First-principles data

Q: What does r2SCAN give for LuNiGe3 in #65?
A: The volume is 17.4 Å³ per atom.

Q: What does r2SCAN give for Ca5CAs2 in #63?
A: The volume is 32.3 Å³ per atom.

Task: estimate the r2SCAN result for SrSn2Se5 in #193.
Answer: volume 29.0 Å³ per atom

Task: estimate the r2SCAN+U+rVV10 result for MnCrF7 in #5.
Answer: volume 11.8 Å³ per atom

Q: What does r2SCAN+rVV10 give for Th2CoC2 in #139?
A: The volume is 17.4 Å³ per atom.

Q: What does r2SCAN give for Tl2Mg3PdO8 in #166?
A: The volume is 12.1 Å³ per atom.

Task: estimate the r2SCAN result for Sr2NiO4 in #139.
Answer: volume 12.7 Å³ per atom

Experimentally, MgSiO3 (Pbca) has a volume of 10.41 Å³/atom (diffraction).
Q: What does r2SCAN give for magnesium metasilicate in #51?
A: The volume is 11.1 Å³ per atom.

Task: estimate the r2SCAN+U+rVV10 result for Co11O9(TeO3)2 in #2.
Answer: volume 11.4 Å³ per atom

Q: What does r2SCAN give for Ca2ZrCrC2N2 in #194?
A: The volume is 12.6 Å³ per atom.

Q: What does r2SCAN+rVV10 give for MgCoCuZn2As3 in #25?
A: The volume is 17.4 Å³ per atom.

Task: estimate the r2SCAN result for Mg3Rh2H12 in #146.
Answer: volume 8.6 Å³ per atom

Task: estimate the r2SCAN result for YMn4C4 in I4/m.
Answer: volume 10.8 Å³ per atom

Task: estimate the rev-vdW-DF2 result for Bi4PoTe4Se in #10.
Answer: volume 34.2 Å³ per atom

Task: estimate the r2SCAN+rVV10 result for Ag2CdGeTe4 in #121.
Answer: volume 31.6 Å³ per atom

Q: What does r2SCAN+rVV10 give for Ag5BiSeS3 in #4?
A: The volume is 20.4 Å³ per atom.